{"formula": "AuAg2", "sg": "Immm", "xc": "r2SCAN", "transverse speed of sound in a polycrystal [km/s]": 1.504, "elastic Debye temperature [K]": 195.4}
{"formula": "MoCoSi", "sg": "F-43m", "xc": "r2SCAN", "bulk modulus [GPa]": 220}
{"formula": "Sc7Ni2Te2", "sg": "Imm2", "case": "+3% uniaxial strain along [100], other dimensions held", "xc": "r2SCAN", "mean distance to the nearest neighbour [Å]": 2.743, "shortest distance from Ni to its first shell of neighbours [Å]": 2.616, "longest distance from Ni to its first shell of neighbours [Å]": 3.038}
{"formula": "Al2Te3", "sg": "I4_1md", "case": "+1.2% uniaxial strain along [110]", "experimental value": "unstrained Al2Te3 (phase not stated): band gap = 2.5 eV", "xc": "HSE06", "calculated band gap [eV]": 2.42}
{"formula": "Ti2PtCuAl2", "sg": "P-6m2", "case": "-2.4% uniaxial strain along [1-100], other dimensions held", "xc": "r2SCAN", "density of states within about 0.2 eV of the Fermi level [states/eV per atom]": 0.820, "energy relative to the unstrained cell [meV/atom]": 7.939, "uniaxial stress, positive in tension [GPa]": -7.226}
{"formula": "Mg2Co3Ga", "sg": "R-3m", "xc": "SevenNet-l3i5 (machine-learned potential)", "remark": "without LO-TO splitting", "top optical phonon [cm⁻¹]": 316}
{"formula": "ZrPtNi3Pd", "sg": "Cm", "case": "Cm order with 33% unlike pairs", "xc": "PBEsol", "energy of formation [eV per atom]": -0.48}
{"formula": "Co4Pt5Cu", "sg": "P4/mmm", "case": "+3% biaxial strain in the (001) plane, other dimensions held", "xc": "HSE06", "calculated band gap [eV]": 0.00}
{"formula": "Zr3NiO", "sg": "Cmcm", "case": "+2.25% biaxial strain in the (010) plane, other dimensions held", "xc": "r2SCAN", "remark": "doubtful: the average over energy may be far from the value at the Fermi level itself, and can even change the other way", "density of states within about 0.2 eV of the Fermi level [states/eV per atom]": 0.679}
{"formula": "N-Nb2O5", "experimental value": "Nb2O5 (phase not stated): band gap = 3.4 eV (approximate)", "xc": "HISS", "calculated band gap [eV]": 3.85}
{"formula": "C6H4INO", "sg": "P2_1", "xc": "rVV10", "calculated smallest direct gap [eV]": 0.565}
{"formula": "SrAu2GeS4", "sg": "I222", "xc": "PBEsol", "lattice constant b [Å]": 7.517, "density [g/cm³]": 6.096, "mean distance to the nearest neighbour [Å]": 2.364}
{"formula": "YbPt5", "sg": "Cm", "case": "+2% biaxial strain in the (001) plane, other dimensions held", "xc": "PBEsol", "mean distance to the nearest neighbour [Å]": 2.737, "shortest distance from Pt to its first shell of neighbours [Å]": 2.623, "longest distance from Pt to its first shell of neighbours [Å]": 3.280}
{"formula": "Sc2RuAlO6", "sg": "R-3", "xc": "WC", "density of states within about 0.2 eV of the Fermi level [states/eV per atom]": 0.568, "spin polarisation near the Fermi level [%]": -96.26, "largest spin moment on one atom [μB]": 0.731}
{"formula": "Cl", "sg": "Cmce", "experimental value": "volume = 29.12 Å³/atom (160 K, diffraction)", "xc": "rev-vdW-DF2", "volume [Å³ per atom]": 25.8}
{"formula": "C18H8N4O2", "sg": "C2/m", "xc": "r²SCAN+D4", "remark": "doubtful", "mean electron mass [electron masses]": 1.48}